r2SCAN gives AlCl2F4Tl (space group #12) (remark: without LO-TO splitting) a highest-frequency Γ mode without LO–TO splitting of 652 cm^-1.

vdW-DF2 gives Heusler Au2InY (space group #225) (remark: without LO-TO splitting) a highest-frequency Γ mode without LO–TO splitting of 108 cm^-1.

MACE-MPA-0 (machine-learned potential) gives 8H-zinc sulfide (under biaxial strain of -1.2% in the (10-10) plane) (remark: without LO-TO splitting) a highest-frequency Γ mode without LO–TO splitting of 324 cm^-1. Experiment gives unstrained ZnS (F-43m) a highest zone-centre phonon of 277 cm⁻¹ (Raman scattering at room temperature).

HSE06 gives Ca2LaInN (calcium lanthanum indium nitride) (space group #123) (remark: without LO-TO splitting) a highest-frequency Γ mode without LO–TO splitting of 235 cm^-1.

vdW-DF-cx gives cubic indium phosphide (space group #216) (+1.8% shear, axes [001] and [110]) (remark: without LO-TO splitting) a highest-frequency Γ mode without LO–TO splitting of 299 cm^-1. Experiment gives unstrained InP (zincblende, F-43m) a highest zone-centre phonon of 308.2 cm⁻¹ (4.2 K, quoted from earlier work).

PET-OMAD-S (machine-learned potential) predicts that Y6AlGaSe4 (yttrium aluminum gallium selenide) (space group #12) (+1.5% equibiaxial strain in (001), other strain components zero) (remark: without LO-TO splitting) has a highest-frequency Γ mode without LO–TO splitting of 286 cm^-1.

PET-OMat-S (machine-learned potential) gives CuCoPd2As2 (copper cobalt palladium arsenide) (space group #115) (remark: without LO-TO splitting) a highest-frequency Γ mode without LO–TO splitting of 239 cm^-1.

PBEsol+D3 predicts that IO6SrTl (space group #149) (remark: without LO-TO splitting) has a highest-frequency Γ mode without LO–TO splitting of 635 cm^-1.

HSE06 predicts that CsCuF5 (cesium copper fluoride) (space group #71) (remark: without LO-TO splitting) has a highest-frequency Γ mode without LO–TO splitting of 677 cm^-1.

r2SCAN predicts that AlAs3In3Sb (space group #8) (remark: without LO-TO splitting) has a highest-frequency Γ mode without LO–TO splitting of 345 cm^-1.

r2SCAN predicts that Pd3Cu5 (space group Cmmm) (+1.6% uniaxial strain along [001]) (remark: without LO-TO splitting) has a highest-frequency Γ mode without LO–TO splitting of 242 cm^-1.

SevenNet-l3i5 (machine-learned potential) gives ZrPtO4 (space group I41md) (remark: without LO-TO splitting) a highest-frequency Γ mode without LO–TO splitting of 730 cm^-1.

HSE12 predicts that Ti2Sn (space group P63/mmc) (remark: without LO-TO splitting) has a highest-frequency Γ mode without LO–TO splitting of 301 cm^-1.

LDA predicts that zinc-blende indium antimonide (space group #216) (uniaxial [110] strain of +3.6%, laterally clamped) (remark: without LO-TO splitting) has a highest-frequency Γ mode without LO–TO splitting of 172 cm^-1. Experimentally, unstrained InSb (zincblende, F-43m) has a highest zone-centre phonon of 179.6 cm⁻¹ (300 K, polarized micro-Raman).

PET-OMAD-S (machine-learned potential) gives magnesium indium telluride (space group #87) (remark: without LO-TO splitting) a highest-frequency Γ mode without LO–TO splitting of 222 cm^-1.

PBEsol predicts that CAS2 (space group #147) (remark: without LO-TO splitting) has a highest-frequency Γ mode without LO–TO splitting of 1155 cm^-1.

PBEsol predicts that Pd2P (palladium phosphide) (space group #225) (remark: without LO-TO splitting) has a highest-frequency Γ mode without LO–TO splitting of 279 cm^-1.

PET-MAD-S 1.6 (machine-learned potential) gives the Mo-Pt compound Mo4Pt (space group #166) (remark: without LO-TO splitting) a highest-frequency Γ mode without LO–TO splitting of 210 cm^-1.

r2SCAN predicts that Ca4Bi6O13 (calcium bismuth oxide) (space group #38) (under an applied pressure of 10 GPa) (remark: without LO-TO splitting) has a highest-frequency Γ mode without LO–TO splitting of 722 cm^-1.

PET-OMat-S (machine-learned potential) predicts that DyWO4 (dysprosium tungsten oxide) (space group #65) (remark: without LO-TO splitting) has a highest-frequency Γ mode without LO–TO splitting of 781 cm^-1.

PBEsol gives the Y-Zr-Zn compound Y2ZrZn (space group #99) (remark: without LO-TO splitting) a highest-frequency Γ mode without LO–TO splitting of 167 cm^-1.

PBEsol predicts that Ti3Mo2WB6 (titanium molybdenum tungsten boride) (space group #5) (remark: without LO-TO splitting) has a highest-frequency Γ mode without LO–TO splitting of 730 cm^-1.

PET-OMat-S (machine-learned potential) predicts that SrCaO4 (strontium calcium oxide) (space group #5) (under biaxial strain of -1.5% in the (001) plane) (remark: without LO-TO splitting) has a highest-frequency Γ mode without LO–TO splitting of 850 cm^-1.

PBEsol gives AgNi2AlO4 (space group I-42m) (-1.2% biaxial strain in the (110) plane) (remark: doubtful: the cells may differ in a second way, such as a distortion that only some of them made, so their differences needn't come from the stated change; without LO-TO splitting) a highest-frequency Γ mode without LO–TO splitting of 716 cm^-1.